* SnWO5 [No. 6], +1.2% uniaxial deformation along [001]: r2SCAN meta-GGA (remark: doubtful) hole conductivity effective mass (directional harmonic mean) 2.181 m₀
* RbI3 [No. 139]: DFT (PBE) (remark: doubtful: it relaxed to a cell whose proportions differ from the given one's by over 8%) theoretical band gap 0.0 eV
* L12 PdCu3 [Pm-3m], +2% biaxial strain in the (001) plane: WC+SOC (remark: doubtful) Fermi velocity averaged over the Fermi surface 6.940 10⁵ m/s
* Co6CuSn4 [No. 166]: DFT (PBE) net spin moment 0.0 Bohr magnetons per atom
* ordered Ge0.75Si0.25 [No. 160], (0001)-plane biaxial strain: -0.75%: Tersoff (force field) (remark: without LO-TO splitting) highest Γ-point phonon frequency 435 1/cm
* MnBr2 [No. 12]: HSEsol net spin moment 0.0 Bohr magnetons per atom
* CoIr2NiSi4 [Pm], -1% biaxial strain in the (001) plane: SevenNet-0 (machine-learned potential) energy relative to the unstrained structure 1.878 meV atom⁻¹, mean biaxial stress (tension positive) -2.308 GPa
* α-BiB3O6 [C2], +0.75% biaxial strain in the (100) plane: mBJ (remark: doubtful) hole conductivity effective mass (directional harmonic mean) 1.570 m₀
* LaYSc2O6 [No. 123]: SevenNet-0 (machine-learned potential) ΔHf -3.2 eV per atom
* fluorite-type NiSi2, [001]–[110] shear strain: +2.25%: GFN1-xTB (tight binding) (remark: without LO-TO splitting) highest Γ-point phonon frequency 197 1/cm
* WAsO4 [No. 88]: DFT (PBEsol) ΔHf -1.4 eV per atom
* LiCoF4 [P21/c], -2% uniaxial strain along [100]: MACE-MPA-0 (machine-learned potential) (remark: not the ground state) energy relative to the unstrained structure 0.806 meV atom⁻¹, σ (uniaxial, tension positive) -1.133 GPa
* PdSe2 [Pa-3], +1.6% biaxial strain in the (111) plane, other dimensions held: DFT (PBE) density of states within about 0.4 eV of the Fermi energy 0.578 states/eV per atom, energy relative to the unstrained structure 5.163 meV atom⁻¹, mean biaxial stress (tension positive) 2.702 GPa
* SnO2 [No. 137]: DFT (PBE) volume 12 Å³/atom [lab value: SnO2 (P42/mnm): volume = 11.92 Å³/atom (diffraction)]
* ordered Mg0.375Cd0.625O [No. 6]: SevenNet-0 (machine-learned potential) (remark: without LO-TO splitting) highest Γ-point phonon frequency 538 1/cm
* Fe5Pd [No. 164]: MACE-MPA-0 (machine-learned potential) volume 13 Å³/atom
* TaNbO5 [No. 6]: DFT (PBEsol) distance from tantalum to the closest atom in its first coordination shell 1.928 Å, longest Ta–neighbour distance in the first coordination sphere 2.160 Å
* ordered Mg0.75Cd0.25O [No. 221], at a pressure of 4.5 GPa: DFT (PBEsol) volume 10 Å³/atom
* GeSe, free-standing 2D crystal: HSE06 hybrid DFT ionization energy 4.4 eV
* Sr4VO6 [No. 167]: PBE+U lattice parameter along the a axis 9.831 Å, cell parameter along the c axis 11.89 Å
* NaMgF3 [No. 221]: DFT-LDA volume 11 Å³/atom [lab value: NaMgF3 (Pnma): volume = 11.15 Å³/atom (4 K, diffraction)]
* ordered Mg0.5Zn0.5Br2 [No. 65]: PBE+D3 (remark: doubtful; without LO-TO splitting) highest Γ-point phonon frequency 379 1/cm
* PtNiTe2 [P-3m1], -1.5% uniaxial strain along [1-100]: DFT (PBE) density of states within about 0.2 eV of the Fermi energy 0.638 states/eV per atom, energy relative to the unstrained structure 0.792 meV atom⁻¹, σ (uniaxial, tension positive) -0.922 GPa
* ScBN2 [P3m1]: DFT (PBEsol) lattice parameter along the a axis 3.044 Å, cell parameter along the c axis 4.981 Å, theoretical density 3.481 g/cm³, nearest-neighbor distance averaged over all atoms 1.688 Å